With DFT-r2SCAN, we obtain for the iron silicide FeSi in Pm-3m, cubic (+2% biaxial strain in the (001) plane) an average volume per atom of 10 Å^3/atom. Calculations on intermetallic MgRh<sub>2</sub>In in Fm-3m, cubic with DFT-PBEsol yield an average volume per atom of 15 Å^3/atom. With DFT (LDA), we obtain for fcc Ir an average volume per atom of 14 Å^3/atom. When it is measured, the volume is 14.15 Å³/atom (diffraction). With vdW-DF-cx, we obtain for the magnesium nickel nitride Mg<sub>2</sub>NiN<sub>2</sub> in C2/m, monoclinic (-1.5% biaxial strain in the (001) plane) (remark: doubtful: it relaxed to a cell whose proportions differ from the given one's by over 8%) an average volume per atom of 12 Å^3/atom.